La4Al5Br2 (Cmmm): calculated and measured properties

Volume: calculated: r²SCAN 27.99 Å³/atom | expt.: 27.27 Å³/atom (diffraction)